Calculated properties

Compound & Symmetry & Case & Method & Remark & Result & experimental value \\
\hline
CuTaS3 & Pnma & +1% biaxial strain in the (001) plane & r2SCAN & - & elastic strain energy 1.483 meV/atom; mean in-plane normal stress in the tension-positive convention 1.166 GPa & - \\
RbMnVF6 & Imma & - & PBE+U & - & unit-cell edge length a 7.512 angstrom; b-axis lattice constant 7.690 angstrom; unit-cell parameter c 10.73 angstrom & - \\
BiGeInTe$_4$ & - & two-dimensional crystal, biaxial strain ε$_∥$ = +1% & LDA & doubtful & hole conductivity effective mass (directional harmonic mean) 0.331 m0 & - \\
tetragonal Ge$_2$HoOs$_2$ & I4/mmm, #139 & - & PBEsol & - & magnetic moment per atom 0.73 μB per atom & - \\
orthorhombic PdSi$_2$Ti & Pmn2$_1$, #31 & - & PBE & - & unit-cell edge length a 3.916 angstrom; b-axis lattice constant 5.873 angstrom; unit-cell parameter c 5.083 angstrom; calculated density 5.980 g/cm^3; average nearest-neighbor distance 2.549 angstrom; shortest Ti–X distance (X in the first shell) 2.608 angstrom & - \\
rhombohedral ordered Mg$_{0.2}$Zn$_{0.8}$S$_{0.8}$Se$_{0.2}$ & R3m, #160 & - & PBEsol & - & hole conductivity effective mass (directional harmonic mean) 0.399 m0 & - \\
triclinic CuMnO$_2$ & P$\bar{1}$, #2 & P = 5 GPa & PBEsol & doubtful: the gap is so narrow that the bands may be inverted & hole conductivity effective mass (directional harmonic mean) 1.395 m0 & - \\
monoclinic ordered Cd$_{0.25}$Zn$_{0.75}$O & Cm, #8 & uniaxially strained by -1% along [100] & HSE06@PBE & - & calculated minimum vertical band gap 1.886 eV & Cd0.25Zn0.75O (alloy, P63mc): band gap 2.46 eV (film, near-band-edge luminescence) \\
monoclinic Ge$_2$NiPt$_7$Si$_6$ & Pm, #6 & uniaxially strained by -0.8% along [100] & SevenNet-0 (machine-learned potential) & - & volume per atom 15.4 A^3/atom & - \\
TlPbI2Br & P21/m & - & PBEsol & - & volume per atom 43.5 A^3/atom & - \\
tetragonal LaO$_4$ScZn & I4mm, #107 & - & r2SCAN & - & calculated density 5.858 g/cm^3; average nearest-neighbor distance 1.980 angstrom; unit-cell edge length a 3.856 angstrom; unit-cell parameter c 11.94 angstrom; ⟨d⟩ from the Zn site to its 5 NNs 1.941 angstrom & - \\
cubic ordered V$_3$Sn$_{0.5}$Ge$_{0.5}$ & Pm$\bar{3}$, #200 & - & SevenNet-0 (machine-learned potential) & - & incompressibility 163 GPa & - \\
AgCl6CsRbSb & F-43m & - & HSE06 & - & calculated VBM–CBM gap 2.17 eV & - \\
AgBiP$_2$Se$_6$ & - & two-dimensional crystal & PBE & - & lowest q = 0 optical phonon frequency ν$_{opt}$ (minus sign if imaginary) 15.63 cm^-1 & - \\
tetragonal Li$_2$NbSe$_2$ & P$\bar{4}$m2, #115 & +2.4% biaxial strain in (001), no Poisson relaxation & LDA & - & DOS within ~0.2 eV of E$_F$ 0.792 states/eV per atom & - \\
Ca2HgB2O6 & R-3m & - & PBE & - & volume per atom 12.8 A^3/atom & - \\
rhombohedral ordered PbS$_{0.2}$Se$_{0.8}$ & R3m, #160 & - & PBEsol & - & conduction-band effective mass 0.37 m0 & - \\
tetragonal O$_5$V$_2$ & I4/mmm, #139 & with the lattice vectors of Ta$_2$O$_5$ & r2SCAN & - & DOS within ~0.2 eV of E$_F$ 0.271 states/eV per atom; largest atomic spin magnetic moment 0.577 μB & - \\
trigonal EuMg$_2$Sb$_2$ & P$\bar{3}$m1, #164 & - & PBE & - & calculated density 4.987 g/cm^3; average nearest-neighbor distance 2.966 angstrom; unit-cell edge length a 4.724 angstrom; unit-cell parameter c 7.651 angstrom; ⟨d⟩ from the Eu site to its 6 NNs 3.326 angstrom & a = 4.695, c = 7.724 Å (X-ray diffraction) \\
rhombohedral S$_3$Sb$_{10}$ & R$\bar{3}$m, #166 & - & PBE+D3(BJ) & - & heat of formation -0.11 eV atom⁻¹ & - \\
tetragonal ordered Sn$_{0.25}$Si$_{0.25}$Ge$_{0.5}$ & P$\bar{4}$m2, #115 & uniaxially strained by -2% along [100] & PBE+D3(BJ) & - & volume per atom 24.6 A^3/atom & - \\
monoclinic BaO$_6$PbZr$_2$ & Cm, #8 & - & r2SCAN & doubtful: it includes the strain energy of another functional's geometry & heat of formation -3.18 eV atom⁻¹ & - \\
monoclinic ordered Ga$_{0.5}$Al$_{0.5}$P & Cm, #8 & Cm atomic arrangement with 50% mixed pairs & MACE-MPA-0+D3(BJ) (machine-learned potential) & - & heat of formation -0.49 eV atom⁻¹ & - \\
hcp Pt & - & - & PBEsol & doubtful: it includes the strain energy of another functional's geometry & ΔE vs. FCC 62.59 meV/atom & - \\
hexagonal B$_2$Mg & - & - & PBE & - & volume per atom 9.6 A^3/atom & volume 9.68 Å³/atom (diffraction) \\
cubic F$_6$K$_2$Mn & Fm$\bar{3}$m, #225 & - & r2SCAN & - & conduction-band effective mass 2.59 m0 & - \\
trigonal ordered ScIn$_{0.5}$Ga$_{0.5}$S$_3$ & P$\bar{3}$m1, #164 & - & PBE & - & hole conductivity effective mass (directional harmonic mean) 0.171 m0 & - \\
Ca2Ta2O7 & Fd-3m & - & HSE06@PBE & - & calculated VBM–CBM gap 4.24 eV & - \\
rhombohedral ordered Ge$_{0.2}$Si$_{0.8}$C & R3m, #160 & with the lattice vectors of SnSi$_4$C$_5$ & GFN1-xTB (tight binding) & - & hole conductivity effective mass (directional harmonic mean) 0.869 m0 & - \\
4H-ZnS & P63mc & - & PBEsol+D3(BJ) & - & calculated VBM–CBM gap 1.91 eV & band gap 3.85 eV (4H) \\
Ruddlesden-Popper O$_4$Sr$_2$Ti & - & biaxially strained by +1.5% in the (100) plane & r2SCAN & doubtful & lowest q = 0 optical phonon frequency ν$_{opt}$ (minus sign if imaginary) 54.49 cm^-1 & - \\
ZrS2 & Pca21 & -0.75% uniaxial strain along [100] & rev-vdW-DF2 & - & calculated VBM–CBM gap 0.90 eV & unstrained ZrS2 (1T octahedral layered, P-3m1): band gap 1.68 eV \\